- trigonal europium manganese hydride (Eu2MnH6) (space group #164): TM magnetic moment 1.58 μB per atom
- monoclinic intermetallic Ca2Pt2GaSn3 (space group #8): PET-OMAD-S (machine-learned potential) bulk elastic modulus 71 GPa
- Ti3Al (space group P63/mmc), +1% biaxial strain in the (11-20) plane: EAM (force field) volume per atom 17.4 Å^3/atom; vs experiment: unstrained Ti3Al (P63/mmc): volume 16.72 Å³/atom (300 K, diffraction)
- TlFeCl6 (space group R-3), spins parallel: LDA+U magnetic moment 0.62 μB per atom